formula & symmetry & case & theory & remark & result & experiment \\
\hline
HfOs2 & No. 194 & +0.75% uniaxial strain along [11-20] & DFT (PBE) & - & mean density of states in a window of roughly ±0.4 eV centred on EF 0.902 states/eV per atom; energy relative to the unstrained structure 0.904 meV per atom; stress along the uniaxial loading direction (positive for tension) 2.175 GPa & - \\
BiIPTa & No. 156 & - & PBE+D3(BJ) & - & mean density of states in a window of roughly ±0.4 eV centred on EF 0.680 states/eV per atom & - \\
ordered Ge0.875Si0.125C & No. 156 & +0.8% biaxial strain in the (0001) plane & DFT-LDA & - & mean density of states in a window of roughly ±0.4 eV centred on EF 0.172 states/eV per atom & - \\
NbO8Si2Zr & No. 119 & -3% biaxial strain in the (110) plane & DFT (PBEsol) & doubtful & mean density of states in a window of roughly ±0.4 eV centred on EF 0.222 states/eV per atom; energy relative to the unstrained structure 19.46 meV per atom & - \\
cubic BaFeO3 & - & no spin & r2SCAN meta-GGA & doubtful & mean density of states in a window of roughly ±0.4 eV centred on EF 1.110 states/eV per atom & - \\
beta-Fe2PO5 & I41/amd & at 5 GPa & DFT-LDA & - & mean density of states in a window of roughly ±0.4 eV centred on EF 0.554 states/eV per atom; largest on-site spin moment 3.826 μ_B & Fe2PO5 (Pnma) at ambient pressure: ordered moment 4.22 μB (for Fe, the larger of two iron sites, at 12.1 K) \\
AsTb & No. 139 & on the lattice of TbP & DFT (PBE) & doubtful & mean density of states in a window of roughly ±0.4 eV centred on EF 1.779 states/eV per atom & - \\
HfTi5N6 & C2/m & -0.8% biaxial strain in the (010) plane & RPBE & - & mean density of states in a window of roughly ±0.4 eV centred on EF 0.432 states/eV per atom; energy relative to the unstrained structure 2.171 meV per atom; avg. in-plane stress (+ = tension) -4.387 GPa & - \\
CMoW & No. 30 & +3% uniaxial strain along [100] & SCAN & - & mean density of states in a window of roughly ±0.4 eV centred on EF 0.494 states/eV per atom & - \\
ordered Ta1.5Nb0.5VN3 & No. 150 & +1.6% biaxial strain in the (0001) plane & DFT (PBEsol) & - & mean density of states in a window of roughly ±0.4 eV centred on EF 0.222 states/eV per atom; energy relative to the unstrained structure 11.09 meV per atom; avg. in-plane stress (+ = tension) 10.50 GPa & - \\
AlCo2W & No. 225 & spins alternating (001) planes & DFT (PBEsol) & - & mean density of states in a window of roughly ±0.4 eV centred on EF 0.877 states/eV per atom; largest on-site spin moment 0.719 μ_B; total energy with respect to the ferromagnetically initialised solution 3.53 meV per Co atom & - \\
GePtS2Se2 & No. 156 & +3% biaxial strain in the (0001) plane, other dimensions held & PBE+D3(BJ) & doubtful: the average over energy may be far from the value at the Fermi level itself, and can even change the other way & mean density of states in a window of roughly ±0.4 eV centred on EF 0.195 states/eV per atom & - \\
Na2O9W3 & No. 164 & - & DFT (PBEsol) & - & mean density of states in a window of roughly ±0.4 eV centred on EF 0.163 states/eV per atom & - \\
Ag2Al9Cu & No. 123 & +1.6% biaxial strain in the (001) plane & DFT (PBEsol) & - & mean density of states in a window of roughly ±0.4 eV centred on EF 0.360 states/eV per atom; energy relative to the unstrained structure 3.853 meV per atom; avg. in-plane stress (+ = tension) 2.154 GPa & - \\
AuInMnNi & No. 215 & - & DFT-LDA & - & mean density of states in a window of roughly ±0.4 eV centred on EF 0.495 states/eV per atom; spin polarization near the Fermi level -8.33 %; largest on-site spin moment 3.534 μ_B & - \\
Ti8N5 & P-4m2 & - & DFT-LDA & - & mean density of states in a window of roughly ±0.4 eV centred on EF 0.578 states/eV per atom & - \\